- Sc2CF (I4_1/amd): PBEsol bulk modulus K 121 GPa
- Th2CsSb3 (P2_1/m): r2SCAN+rVV10 mass density 7.09 g/cm³, cohesive energy Ec 4.53 eV/atom
- LiGaS2 (P-4m2): r2SCAN+rVV10 mean atomic volume 19 Å3/atom; vs measured: LiGaS2 (Pna21): volume 20.01 Å³/atom (diffraction)
- AlSi10C12P (P3), (10-10) surface: r2SCAN specific surface energy 3.0 J/m2
- ReW2Ba2CsO12 (P2/c): r2SCAN net magnetic moment μ 0.0 μ_B/atom
- Al3AsTe3 (C222_1): HSE06 calculated minimum direct energy gap 1.72 eV
- Pt4Zn3Ge4 (R-3m), interstitial H: r2SCAN H-induced change in net cell magnetic moment (one atom added) 0.00 μ_B
- Ti2Pr2O7 (Fd-3m): HSE06 mean atomic volume 13 Å3/atom
- GeNb2MoS6 (P6_322): r2SCAN net magnetic moment μ 0.0 μ_B/atom
- InGaAs2 (F-43m): HSE06 calculated minimum direct energy gap 0.42 eV, calculated Eg (with SOC) 0.30 eV, mass density 5.40 g/cm³, decomposition energy (negative if stable) 31 meV/atom; vs measured: Ga0.5In0.5As (alloy, F-43m): band gap 0.75 eV, band gap 0.81 eV
- ScTh2C2As (P6_3/mmc): r2SCAN calculated electronic band gap 0.0 eV
- TiMoSiO12P2 (P-1): r2SCAN+U+rVV10 net magnetic moment μ 0.0 μ_B/atom
- Mg9Sr2K16NF35 (Imm2): HSE06 calculated Eg (with SOC) 3.17 eV
- GaMoB (Cmcm), neutral gallium vacancy defect, Ga-rich: r2SCAN defect formation energy 0.6 eV
- Al8Th3Pr (Pmmn): r2SCAN mean atomic volume 24 Å3/atom
- TiYGe (P4/nmm): r2SCAN mass density 5.50 g/cm³, decomposition energy (negative if stable) -52 meV/atom, cohesive energy Ec 5.04 eV/atom, density of states at the Fermi energy 0.37 per eV per atom
- Sr3CuZn2Si3 (Cmcm), (312) surface: LDA specific surface energy 1.0 J/m2
- RuAcGe (P4/nmm): r2SCAN mass density 9.22 g/cm³, cohesive energy Ec 5.22 eV/atom, density of states at the Fermi energy 0.723 per eV per atom
- Co2MgSc2(201) (P4/mbm): RPBE nitrogen adsorption energy calculated with the RPBE functional -1.45 eV
- AlMg2AgS4 (I-42m): r2SCAN+rVV10 net magnetic moment μ 0.0 μ_B/atom
- RhNaS2(10-12) (P-3m1): r2SCAN specific surface energy 0.7 J/m2
- AlBeAgTe3 (Cc): r2SCAN+rVV10 ΔEf -0.4 eV/atom
- AlPd2Si (P2_1): r2SCAN net magnetic moment μ 0.0 μ_B/atom
- SnHf2SiO8 (I-42m): r2SCAN net magnetic moment μ 0.0 μ_B/atom
- TiNiRh2 (P63/mmc), (10-11) surface: r2SCAN work function 4.6 eV
- Y4LaSrO8 (Pmn2_1): r2SCAN surface energy of the most stable facet and termination 0.85 J/m2, Φ (lowest-energy face, lowest-energy termination) 2.85 eV
- As2Te3 (Pnma): r2SCAN+D4 mass density 5.32 g/cm³, decomposition energy (negative if stable) 45 meV/atom; vs measured: As2Te3 (C2/m): density 6 g/cm³ (300 K)
- AlCu8 (P-31m): r2SCAN G 50 GPa, Young's modulus E 136 GPa
- Rh3Pt4As8P6 (P21/c): r2SCAN mean atomic volume 17 Å3/atom
- PdCs2Te2 (Pmmn): r2SCAN+rVV10 net magnetic moment μ 0.0 μ_B/atom
- Ag2CO3 (P2_1/m): HSE06 calculated minimum direct energy gap 2.65 eV
- Ca3Cu2O4Cl2 (I4/mmm): r2SCAN+rVV10 mean atomic volume 14 Å3/atom